crystal  symmetry  theory  remark  net magnetic moment μ [μB per atom]  experiment
cubic Ti$_{4}$CdCu$_{3}$O$_{12}$  Im-3  r2SCANh  in its own antiferromagnetic order  0.0  -
post-perovskite calcium iridate  -  r2SCAN  in its own antiferromagnetic order  0.0  saturation moment per atom = 0.008 μB (polycrystal, 5 K, SQUID magnetometry)
AuCu3-type Pt$_{3}$Lu  -  vdW-DF3-opt2  -  0.0  -
CaCu5-type lanthanum pentanickel  P6/mmm  vdW-DF2  -  0.2  -
tetragonal cesium superoxide  I4/mmm  PBE  -  0.3  -
transjordanite (dinickel phosphide)  -  MS2  -  0.0  -
δ-TiH2  Fm-3m  HSEsol  -  0.1  -
U3Si  I4/mcm  HSE06+D3  in its own antiferromagnetic order  0.0  -
triclinic MnCu$_{6}$La$_{4}$S$_{10}$  P-1  vdW-DF2  -  0.2  -
EuRu4Sb12  Im-3  LDA  -  0.4  saturation moment per atom = 0.429 μB (filled skutterudite, single crystal, printed per Eu)
cubic CuAl$_{2}$O$_{4}$ (copper aluminate)  Fd-3m  vdW-DF2  -  0.1  -
dhcp La  P63/mmc  PBEsol  -  0.0  -